Calculated properties

ScZr₂Te₆ (P3̄1m) / PBE / V/N 31.8 Å^3/atom
spinel CdAl₂S₄ / r2SCAN+rVV10 / V/N 19.3 Å^3/atom [measured: CdAl2S4 (I-4): volume = 22.82 Å³/atom (diffraction)]
ZrPt5Ga2 (I4/mmm) / r2SCAN / V/N 15.5 Å^3/atom
Mg₅Cu₃Sb₅ (I4̄m2) / r2SCAN / V/N 21.8 Å^3/atom
FrSbO3 (Fd-3m) / HSE06+D3 / V/N 15.8 Å^3/atom
RbPbBiF6 (Imm2) / r2SCAN / V/N 17.5 Å^3/atom
rock-salt LaS (Fm3̄m) / PBE / V/N 25.4 Å^3/atom [measured: volume = 25.08 Å³/atom (diffraction)]
Ra₂PdAu (P2₁/m), no spin / r2SCAN / V/N 34.7 Å^3/atom
NiInAsO₆ (P312) / r2SCAN+rVV10 / V/N 10.2 Å^3/atom
Th₃CN₂ (P3̄m1) / PBE / V/N 18.0 Å^3/atom
SrCaSi₂N₄ (I4̄) / r2SCAN / V/N 12.6 Å^3/atom
YScAu (Pnma) / r2SCAN / V/N 23.8 Å^3/atom
ThNbRh (P4/nmm) / r2SCAN+rVV10 / V/N 21.4 Å^3/atom
ZnGe4AsF (Pmma) / r2SCAN / V/N 20.9 Å^3/atom
PbF₄ (I4/mmm) / r2SCAN / V/N 14.7 Å^3/atom [measured: volume = 14.48 Å³/atom (diffraction)]
CaAgSF (Ibam) / r2SCAN / V/N 17.3 Å^3/atom